First-principles data

With r2SCAN, we obtain for Au2Mg (space group I4/mmm) a calculated density of 13.21 g/cm3, a decomposition energy (negative if stable) of 6 meV atom⁻¹, an E_coh per atom of 3.31 eV/atom and a total density of states (TDOS) at E_F of 0.29 per eV per atom.
With r2SCAN, we obtain for Ga2Cu13 (space group P-1) a calculated density of 9.04 g/cm3, a decomposition energy (negative if stable) of 13 meV atom⁻¹, an E_coh per atom of 3.80 eV/atom and a total density of states (TDOS) at E_F of 0.28 per eV per atom.
Calculations on Al2SiTe (space group P-3m1) with r2SCAN yield a calculated density of 3.26 g/cm3, a decomposition energy (negative if stable) of 53 meV atom⁻¹ and an E_coh per atom of 3.71 eV/atom.
Calculations on Ir7Bi8SiO32 (space group P1) with r2SCANh yield a calculated density of 9.93 g/cm3 and a decomposition energy (negative if stable) of 83 meV atom⁻¹.
Calculations on ErCu4P2 (space group P42/mnm) with r2SCAN yield a calculated density of 8.30 g/cm3, a decomposition energy (negative if stable) of -6 meV atom⁻¹ and a total density of states (TDOS) at E_F of 0.22 per eV per atom.
With r2SCAN, we obtain for Ho4Au16H (space group P4/m) (no spin) a calculated density of 16.63 g/cm3 and a total density of states (TDOS) at E_F of 0.198 per eV per atom.
Calculations on InBi3Te6 (space group Cm) with r2SCAN+rVV10 yield a calculated density of 7.34 g/cm3, a decomposition energy (negative if stable) of 14 meV atom⁻¹ and an E_coh per atom of 2.82 eV/atom.
With r2SCAN, we obtain for ordered CdTe0.2S0.8 (space group I-4m2) a calculated density of 5.01 g/cm3, a decomposition energy (negative if stable) of 24 meV atom⁻¹ and an E_coh per atom of 2.67 eV/atom.
With r2SCAN+U, we obtain for Fe2O4B (space group P2_1/c) a calculated density of 4.44 g/cm3 and a decomposition energy (negative if stable) of 25 meV atom⁻¹.
Calculations on MnAlSi (space group I4mm) with r2SCAN yield a calculated density of 5.13 g/cm3 and an E_coh per atom of 4.12 eV/atom.
With r2SCAN, we obtain for Hf3Dy5N8 (space group R-3m) a calculated density of 11.46 g/cm3, a decomposition energy (negative if stable) of 6 meV atom⁻¹ and a total density of states (TDOS) at E_F of 0.20 per eV per atom.
With r2SCAN, we obtain for Bi4RbSe7 (space group C2/m) a calculated density of 6.05 g/cm3, a decomposition energy (negative if stable) of 12 meV atom⁻¹ and an E_coh per atom of 2.87 eV/atom.
With r2SCAN, we obtain for dicobalt boride (Co2B) (space group I4/mcm) a calculated density of 8.29 g/cm3, a decomposition energy (negative if stable) of 11 meV atom⁻¹, an E_coh per atom of 5.40 eV/atom and a total density of states (TDOS) at E_F of 0.41 per eV per atom. As measured, it has a density of 8100 kg/m³.
With r2SCAN+U, we obtain for Ca3Ni4VS8O32 (space group C2/m) a calculated density of 3.42 g/cm3 and a decomposition energy (negative if stable) of 27 meV atom⁻¹.
Calculations on MoPa3Li12Se16 (space group P1) with r2SCAN yield a calculated density of 5.14 g/cm3, a decomposition energy (negative if stable) of 43 meV atom⁻¹ and an E_coh per atom of 3.99 eV/atom.
With r2SCAN, we obtain for 4H-carborundum a calculated density of 3.22 g/cm3, a decomposition energy (negative if stable) of -299 meV atom⁻¹ and an E_coh per atom of 6.44 eV/atom. Measurements on it find a density of 3.211 g/cm³ (4H). Measurements on SiC (F-43m) find a cohesive energy of 6.48 eV per atom (with the zero-point energy taken out).
With r2SCAN, we obtain for Cu2CdSnSe3S (space group Cm) a calculated density of 5.51 g/cm3, a decomposition energy (negative if stable) of 13 meV atom⁻¹ and an E_coh per atom of 3.30 eV/atom.
With r2SCAN+rVV10, we obtain for Sc3SbO (space group Pm-3m) a calculated density of 5.27 g/cm3, a decomposition energy (negative if stable) of 214 meV atom⁻¹, an E_coh per atom of 5.30 eV/atom and a total density of states (TDOS) at E_F of 1.04 per eV per atom.
With r2SCAN, we obtain for AlZn2AgSe4 (space group I-42m) a calculated density of 5.11 g/cm3, a decomposition energy (negative if stable) of 10 meV atom⁻¹ and an E_coh per atom of 3.22 eV/atom.
Calculations on Sc5Y3O12 (space group Ia-3d) with r2SCAN yield a calculated density of 4.35 g/cm3, a decomposition energy (negative if stable) of 112 meV atom⁻¹ and an E_coh per atom of 7.08 eV/atom.
Calculations on pentaniobium trisilicide (Nb5Si3) (space group I4/mcm) with PBEsol yield a calculated density of 7.20 g/cm3, a decomposition energy (negative if stable) of -55 meV atom⁻¹ and a total density of states (TDOS) at E_F of 0.40 per eV per atom. Experimentally, Nb5Si3 (I4/mcm) has a density of 7.13 g/cm³ (α, X-ray).
With r2SCAN, we obtain for Al2Ru3Ce5 (space group P1) a calculated density of 7.56 g/cm3 and an E_coh per atom of 5.09 eV/atom.
With r2SCAN, we obtain for AlW (space group Fd-3m) a calculated density of 11.64 g/cm3, a decomposition energy (negative if stable) of 78 meV atom⁻¹, an E_coh per atom of 5.85 eV/atom and a total density of states (TDOS) at E_F of 0.18 per eV per atom.
Calculations on Au2PbF8 (space group I422) with r2SCAN yield a calculated density of 6.76 g/cm3, a decomposition energy (negative if stable) of -64 meV atom⁻¹ and an E_coh per atom of 3.14 eV/atom.
With r2SCAN, we obtain for Ta2BS (space group P6_3/mmc) a calculated density of 11.98 g/cm3, a decomposition energy (negative if stable) of 19 meV atom⁻¹, an E_coh per atom of 7.21 eV/atom and a total density of states (TDOS) at E_F of 0.28 per eV per atom.
Calculations on SnAg2K2Se4 (space group P2/c) with r2SCAN+rVV10 yield a calculated density of 4.89 g/cm3, a decomposition energy (negative if stable) of -5 meV atom⁻¹ and an E_coh per atom of 3.23 eV/atom. In experiments on SnAg2K2Se4 (monoclinic), the density is 4.845 g/cm³ (single crystal, from X-ray cell).
With r2SCAN, we obtain for Sn2Mn3Cu3Li4O16 (space group Cm) a calculated density of 5.20 g/cm3, a decomposition energy (negative if stable) of 41 meV atom⁻¹, an E_coh per atom of 4.56 eV/atom and a total density of states (TDOS) at E_F of 0.12 per eV per atom.
With r2SCAN, we obtain for Bi2BeHf6 (space group P-62m) a calculated density of 13.02 g/cm3, a decomposition energy (negative if stable) of -87 meV atom⁻¹, an E_coh per atom of 5.43 eV/atom and a total density of states (TDOS) at E_F of 0.40 per eV per atom.
With r2SCAN, we obtain for KCaSb (space group P4/nmm) a calculated density of 2.85 g/cm3, a decomposition energy (negative if stable) of -65 meV atom⁻¹ and an E_coh per atom of 2.82 eV/atom.
With r2SCAN+rVV10, we obtain for ordered InSb0.5As0.5 (space group I-42d) a calculated density of 5.66 g/cm3, a decomposition energy (negative if stable) of 9 meV atom⁻¹ and an E_coh per atom of 3.06 eV/atom.
With r2SCAN, we obtain for InPd4As (space group Pnma) a calculated density of 10.48 g/cm3, a decomposition energy (negative if stable) of 48 meV atom⁻¹, an E_coh per atom of 4.09 eV/atom and a total density of states (TDOS) at E_F of 0.19 per eV per atom.
With r2SCAN, we obtain for NbSi31 (space group Cm) a calculated density of 2.45 g/cm3, a decomposition energy (negative if stable) of 158 meV atom⁻¹ and an E_coh per atom of 4.62 eV/atom.